{"compound": "ordered Ge₀.₅Si₀.₅O₂", "space_group": "C222₁, No. 20", "method": "DFT-PBE", "lattice constant a [Å]": 7.180, "lattice constant b [Å]": 7.189, "lattice constant c [Å]": 7.113, "density [g/cm³]": 2.979, "mean distance to the nearest neighbour [Å]": 1.655}
{"compound": "GaB2Al3As6", "space_group": "P31m", "method": "revTPSS", "energy of formation [eV per atom]": -0.14}
{"compound": "NaAgSn", "space_group": "P6₃/mmc, No. 194", "system": "constrained to the NaCuSn lattice", "method": "DFT-PBE", "density of states within about 0.2 eV of the Fermi level [states/eV per atom]": 0.354}
{"compound": "NbRe₂", "space_group": "P3̄m1, No. 164", "method": "revPBE", "volume [Å³ per atom]": 16.3}
{"compound": "BaYMn₂O₅", "space_group": "P4/nmm, No. 129", "method": "DFT-r2SCAN", "net moment [μB per atom]": 0.00, "expt.": "saturation moment per atom = 0.1056 μB (powder, magnetization)"}
{"compound": "Bi2RuAlO6", "space_group": "Fm-3m", "method": "DFT-PBEsol", "remark": "doubtful", "net moment [μB per atom]": 0.06}
{"compound": "BAlP₂", "space_group": "P4̄m2, No. 115", "method": "DFT (LDA)", "volume [Å³ per atom]": 15.6}
{"compound": "HfSSe", "system": "2D sheet, in-plane εxx = εyy = +2.4%", "method": "MACE-MPA-0 (machine-learned potential)", "energy relative to the unstrained cell [meV/atom]": 11.15, "mean in-plane stress, positive in tension [N/m]": 1.779}
{"compound": "ordered ScGa₀.₅Al₀.₅O₃", "space_group": "P6̄m2, No. 187", "system": "-1.5% uniaxial strain parallel to [11̄00]", "method": "DFT-r2SCAN", "hole mass (harmonic mean over directions) [m_e]": 1.217, "energy relative to the unstrained cell [meV/atom]": 1.750, "uniaxial stress, positive in tension [GPa]": -3.486}
{"compound": "ordered In₀.₅Ga₀.₅As₀.₅Sb₀.₅", "space_group": "Pmm2, No. 25", "system": "-1.2% (100) biaxial strain", "method": "DFT-PBEsol", "volume [Å³ per atom]": 28.0}
{"compound": "Pt3Ag", "space_group": "Cmmm", "system": "-0.5% uniaxial strain along [001]", "method": "EAM (force field)", "volume [Å³ per atom]": 15.0, "expt.": "unstrained Pt3Ag (Pm-3m): volume = 14.83 Å³/atom (diffraction)"}
{"compound": "Na₃SI", "space_group": "Pm3̄m, No. 221", "system": "initial space group: Pm-3m", "method": "DFT-PBE", "volume [Å³ per atom]": 30.3}
{"compound": "CoAu2Ag", "space_group": "C2/m", "method": "EAM (force field)", "lowest optical phonon at the zone centre (negative if imaginary) [cm⁻¹]": 76.06}
{"compound": "Tl₆VNbO₈", "space_group": "Amm2, No. 38", "system": "+1.6% (001) biaxial strain", "method": "DFT-PBE", "calculated band gap [eV]": 1.92}
{"compound": "MoSiC₂", "space_group": "P6₃mc, No. 186", "system": "+2% (0001) biaxial strain", "method": "DFT (LDA)", "remark": "doubtful: the average over energy may be far from the value at the Fermi level itself, and can even change the other way", "density of states within about 0.2 eV of the Fermi level [states/eV per atom]": 0.351}
{"compound": "Ti₃Ta₂Rh₄Cu", "space_group": "P4mm, No. 99", "method": "MACE-MPA-0 (machine-learned potential)", "remark": "without LO-TO splitting", "top optical phonon [cm⁻¹]": 268}
{"compound": "SrLaInO₄", "space_group": "I4mm, No. 107", "method": "DFT-PBEsol", "hole mass (harmonic mean over directions) [m_e]": 0.709}
{"compound": "Cu3Au-type MnPt₃", "system": "external pressure of 3 GPa", "method": "DFT-PBEsol", "density of states within about 0.2 eV of the Fermi level [states/eV per atom]": 0.804, "mean Fermi velocity [10⁵ m/s]": 4.105, "spin polarisation near the Fermi level [%]": 30.03, "largest spin moment on one atom [μB]": 3.665, "Drude plasma energy (mean over directions) [eV]": 6.209, "resistivity times mean free path, ρλ (mean over directions) [10⁻¹⁶ Ω m²]": 7.457, "expt.": "MnPt3 (Cu3Au type, Pm-3m) at ambient pressure: ordered moment = 3.6 μB (for Mn, 77 K, atomically ordered)"}
{"compound": "NiCoSi₂", "space_group": "P4/mmm, No. 123", "method": "DFT-PBE", "energy of formation [eV per atom]": -0.32}
{"compound": "HfTi₅N₆", "space_group": "P1̄, No. 2", "system": "+1.2% (100) biaxial strain", "method": "GFN1-xTB (tight binding)", "energy relative to the unstrained cell [meV/atom]": 4.106, "mean in-plane stress, positive in tension [GPa]": 4.561}
{"compound": "ordered Ga₀.₈Al₀.₂N", "space_group": "I4̄m2, No. 119", "method": "MS2", "mean electron mass [electron masses]": 0.17}
{"compound": "KYSn2O6", "space_group": "P4/mmm", "method": "HSE06@PBE", "calculated smallest direct gap [eV]": 3.511}
{"compound": "SnSi3O8", "space_group": "C2/m", "system": "-2% biaxial strain in the (010) plane", "method": "rigid-ion Morse (force field)", "volume [Å³ per atom]": 9.0}
{"compound": "Co₃Pt₂Cu₃", "space_group": "P4mm, No. 99", "system": "shear strain of +1.8% between the [001] and [110] directions", "method": "DFT-PBEsol", "net moment [μB per atom]": 0.72}